First-principles data

Q: What does optB88-vdW give for zinc-blende ZnS (F-43m)?
A: The G_VRH is 30.70 GPa, the Hill-averaged Young's modulus is 80.50 GPa, the C11 is 96.34 GPa, the C12 is 58.34 GPa and the C44 is 42.34 GPa.
Measurements on it find a shear modulus of 31.5 GPa (sphalerite, 298 K, isotropic average), a Young's modulus of 74 GPa (polycrystal, standard CVD), a C11 of 100 GPa (sphalerite, single crystal, 298 K), a C12 of 64.6 GPa (cubic) and a C44 of 44.8 GPa (zincblende).

Q: What does PET-MAD-S 1.6 (machine-learned potential) give for C5Si (P-3m1)?
A: The G_VRH is 312.9 GPa, the Hill-averaged Young's modulus is 720.1 GPa, the C11 is 740.6 GPa, the C12 is 131.9 GPa, the C13 is 94.17 GPa and the C33 is 987.5 GPa.

Q: What does MACE-MPA-0 (machine-learned potential) give for Li2NbOsN6 (R-3)?
A: The G_VRH is 40.75 GPa, the Hill-averaged Young's modulus is 101.8 GPa, the C11 is 102.3 GPa, the C12 is 31.07 GPa, the C13 is 55.08 GPa and the C33 is 139.1 GPa.

Q: What does r2SCAN meta-GGA give for TiPtSi (F4̄3m, #216)?
A: The G_VRH is 77.51 GPa, the Hill-averaged Young's modulus is 203.3 GPa, the C11 is 250.3 GPa, the C12 is 144.1 GPa and the C44 is 99.83 GPa.

Q: What does PET-OMAD-S (machine-learned potential) give for Sr (Fm3̄m, #225)?
A: The G_VRH is 6.41 GPa, the Hill-averaged Young's modulus is 16.25 GPa, the C11 is 14.97 GPa, the C12 is 9.98 GPa, the C44 is 11.80 GPa and the Poisson's ratio (Voigt–Reuss–Hill average) is 0.267.
As measured, it has a shear modulus of 6.03 GPa, a Young's modulus of 15.69 GPa (fcc), a C11 of 17 GPa (from measured phonon spectra), a C12 of 12.04 GPa (from measured phonon spectra), a C44 of 9.9 GPa (from measured phonon spectra) and a Poisson's ratio of 0.28 (fcc, polycrystal).

Q: What does SevenNet-l3i5 (machine-learned potential) give for Nb₂S₅ (C2/m, #12)?
A: The G_VRH is 7.89 GPa and the Hill-averaged Young's modulus is 21.58 GPa.

Q: What does PET-OMat-S (machine-learned potential) give for wurtzite InSb?
A: The G_VRH is 19.25 GPa, the Hill-averaged Young's modulus is 49.76 GPa, the C11 is 67.13 GPa, the C12 is 30.55 GPa, the C13 is 20.93 GPa and the C33 is 81.01 GPa.
Experimentally, InSb (zincblende, F-43m) has a shear modulus of 24.2 GPa (isotropic polycrystal average) and a Young's modulus of 61.9 GPa (isotropic polycrystal average).

Q: What does MACE-MPA-0 (machine-learned potential) give for Y₂ScAlN₄ (R3̄m, #166)?
A: The G_VRH is 112.1 GPa, the Hill-averaged Young's modulus is 280.0 GPa, the C11 is 338.1 GPa, the C12 is 123.2 GPa, the C13 is 84.41 GPa and the C33 is 413.2 GPa.

Task: estimate the rigid-ion Morse (force field) result for Mg₂SnSiO₆ (R3, #146).
Answer: G_VRH 74.30 GPa, Hill-averaged Young's modulus 193.5 GPa, C11 328.6 GPa, C12 140.4 GPa, C13 76.70 GPa and C33 252.7 GPa

Q: What does SevenNet-0+D3(BJ) (machine-learned potential) give for ordered SnS₀.₆Se₁.₄ (P3m1, #156)?
A: The G_VRH is 14.35 GPa, the Hill-averaged Young's modulus is 38.42 GPa, the C11 is 91.22 GPa, the C12 is 38.97 GPa, the C13 is 23.17 GPa and the C33 is 41.26 GPa.

Task: estimate the SevenNet-0 (machine-learned potential) result for Bi₄PO₄I (C2/m, #12).
Answer: G_VRH 28.84 GPa, Hill-averaged Young's modulus 72.90 GPa, Poisson's ratio (Voigt–Reuss–Hill average) 0.264, aggregate compressional wave velocity V_P 3.182 km s⁻¹, aggregate shear-wave velocity V_S 1.802 km s⁻¹ and Debye temperature from elastic constants 220.6 K

Q: What does SevenNet-0+D3(BJ) (machine-learned potential) give for Cd₄SnSiO₈ (F4̄3m, #216)?
A: The G_VRH is 37.10 GPa, the Hill-averaged Young's modulus is 102.0 GPa, the C11 is 188.3 GPa, the C12 is 110.0 GPa, the C44 is 35.82 GPa and the Poisson's ratio (Voigt–Reuss–Hill average) is 0.375.